First-principles data

formula & space group & case & method & volume [Å³/atom] & measured \\
\hline
Al$_{2}$As$_{3}$In$_{2}$P & Pmm2 & - & PET-OMat-S (machine-learned potential) & 25.6 & - \\
C$_{2}$InLu$_{6}$Zn & P4/mmm & - & PET-MAD-S 1.6 (machine-learned potential) & 20.9 & - \\
GePb$_{3}$Sn$_{2}$ & Imm2 & +3% biaxial strain in the (010) plane & DFT (PBEsol) & 37.2 & - \\
alpha-Bi$_{2}$Se$_{3}$ & - & +3% biaxial strain in the (0001) plane & GFN1-xTB (tight binding) & 26.2 & unstrained Bi2Se3 (R-3m): volume = 28.38 Å³/atom (diffraction) \\
Al4P3As & Pm & - & DFT (PBEsol) & 21.0 & - \\
B$_{12}$PbSn & P4/mmm & at 6 GPa & MACE-MPA-0 (machine-learned potential) & 10.1 & - \\
Al$_{2}$As$_{3}$In & P3m1 & - & DFT (PBEsol) & 24.6 & - \\
BrGa$_{2}$P & R3m & - & rev-vdW-DF2 & 26.6 & - \\
Al$_{4}$As$_{2}$PSb & I$\bar{4}$2m & - & GFN1-xTB (tight binding) & 22.3 & - \\
AlCu$_{2}$InO$_{4}$ & P$\bar{3}$1m & - & DFT (PBE) & 12.2 & - \\
wurtzite AsGa & P6$_{3}$mc & - & DFT (PBE) & 23.7 & AsGa (F-43m): volume = 22.59 Å³/atom (diffraction) \\
InGaAl2O6 & R3 & at 4 GPa & DFT (PBEsol) & 9.6 & - \\